First-principles data

We ran GFN1-xTB (tight binding) on α-silicon nitride ((0001) in-plane biaxial strain of +3%, no out-of-plane cell relaxation) (remark: doubtful) and found that its directionally averaged hole effective mass (harmonic mean) is 2.668 m0.
When CaAl$_2$Si$_2$ (space group P$\bar{3}$m1, #164) is calculated with PBE, the N(E) within ~0.2 eV of E$_F$ is 0.130 states/eV per atom.
When cubic iron(II,III) oxide (under biaxial strain of +0.8% in the (001) plane) is calculated with PBEsol, the theoretical energy band gap is 0.00 eV.
In the lab, unstrained Te (P3221) shows a highest zone-centre phonon of 142 cm⁻¹ (Raman). We ran PET-OMAD-S+D3(BJ) (machine-learned potential) on t-tellurium (+0.8% strain applied along the [11$\bar{2}$0] axis) (remark: doubtful; without LO-TO splitting) and found that its highest phonon wavenumber at q = 0 (without LO–TO splitting) is 107 1/cm.
We ran RPBE+D3 on Ga$_2$AlBP$_4$ (space group Pm, #6) (under biaxial strain of -3% in the (001) plane) and found that its theoretical E$_g$^dir is 0.616 eV.
We ran r2SCAN on K3TaNb2O9 (space group Amm2) (+3% biaxial strain in the (100) plane) and found that its lattice constant a is 3.919 Å, its unit-cell parameter b is 17.58 Å, its c-axis lattice parameter is 5.877 Å, its volumetric mass density is 5.150 g/cm3, its mean distance to the closest neighbouring atom is 2.065 Å and its shortest K nearest-neighbour distance is 2.735 Å.
When TeCrO6 (space group Amm2) (on the lattice of WCrO6) is calculated with rev-vdW-DF2, the N(E) within ~0.2 eV of E$_F$ is 0.235 states/eV per atom.
We ran PBEsol on RuNbO4 (space group Cmmm) (remark: doubtful) and found that its maximum local spin moment is 0.228 Bohr magnetons.